1. ZrScGa₄ (P6/mmm): r2SCAN-L density of states within about 0.2 eV of the Fermi level 0.292 states/eV per atom
2. ScB₃N₄ (P4̄3m): PBEsol Poisson's ratio (Hill average) 0.382, longitudinal speed of sound in a polycrystal 10.08 km/s, transverse speed of sound in a polycrystal 4.413 km/s, elastic Debye temperature 751.2 K
3. V₃Si (I4̄2m): PBEsol density of states within about 0.4 eV of the Fermi level 0.875 states/eV per atom
4. ordered NaGaSe₀.₅Te₁.₅ (Fmm2), +2.4% biaxial strain in the (010) plane, other dimensions held: PBEsol hole mass (harmonic mean over directions) 0.497 m_e, energy relative to the unstrained cell 5.837 meV/atom, mean in-plane stress, positive in tension 1.534 GPa
5. B2 TiRu: PBEsol volume 14 Å³/atom; vs measured: volume = 14.47 Å³/atom (diffraction)
6. TiRhPtCu (Pmmm), at 6 GPa: PBEsol volume 13 Å³/atom
7. CrHfTaC₃ (Imm2): PBEsol net magnetic moment 0.3 μB/atom
8. ordered HfFeIrIn₀.₅Ga₀.₅ (P4̄m2): PET-OMat-S (machine-learned potential) shear modulus (Hill average) 81.92 GPa, Young's modulus (Hill average) 213.0 GPa, elastic constant C11 292.2 GPa, elastic constant C12 107.4 GPa, elastic constant C13 133.3 GPa, elastic constant C33 263.8 GPa
9. double perovskite NaLa₂TaO₆, -1% biaxial strain in the (001) plane: PET-OMAD-S (machine-learned potential) volume 14 Å³/atom
10. C₁₄H₂₄Pb₂ (C2/m): mTASK calculated smallest direct gap 5.557 eV
11. GeZrO₃ (R3m): HSE06 bulk modulus 120 GPa
12. LaLu₂O₄ (Cmcm): HSE06 calculated band gap 0.0 eV
13. Ni₃CuAl₂ (P3m1): MACE-MPA-0 (machine-learned potential) volume 12 Å³/atom
14. EuLi₄P₃ (P4/mmm): optPBE-vdW volume 17 Å³/atom
15. Ni₆SiC₂F₆ (P3̄1m): r2SCAN+rVV10 formation energy -0.9 eV/atom
16. CsRbNaYCl₆ (F4̄3m), -2.4% biaxial strain in the (001) plane, other dimensions held: PBEsol calculated band gap 5.0 eV
17. Cs₂InBiI₆ (R3), on the lattice of Rb2InBiI6: HSE06 calculated smallest direct gap 1.151 eV
18. Cd₂InVAs₄ (I4̄): rSCAN (remark: doubtful: it includes the strain energy of another functional's geometry) formation energy -0.1 eV/atom
19. KAs₄N₃O₆ (P6/mmm): LDA volume 15 Å³/atom
20. C4H9Sb7 (P21/m): rVV10 (remark: doubtful: the cells may differ in a second way, such as a distortion that only some of them made, so their differences needn't come from the stated change) volume 19 Å³/atom
21. HfVO₄ (C2/m), +2.4% biaxial strain in the (001) plane: HSE06 net magnetic moment 0.2 μB/atom
22. NiPtIr₁₂ (P1̄), on the lattice of NiPtCu12: r2SCAN+rVV10 calculated band gap 0.0 eV
23. ordered Ta₂.₅Nb₂.₅Mn (Pmm2), Pmm2 order with 41% unlike pairs: PBEsol density of states within about 0.4 eV of the Fermi level 1.022 states/eV per atom, energy relative to the Pmmm order -2.288 meV/atom
24. ordered Cs₀.₅Rb₀.₅Hg₂As (Pmm2): PBEsol density 7.593 g/cm³, mean distance to the nearest neighbour 3.019 Å, lattice constant a 4.400 Å, lattice constant b 7.852 Å, lattice constant c 7.411 Å, mean distance from the Hg site to its 6 nearest neighbours 3.064 Å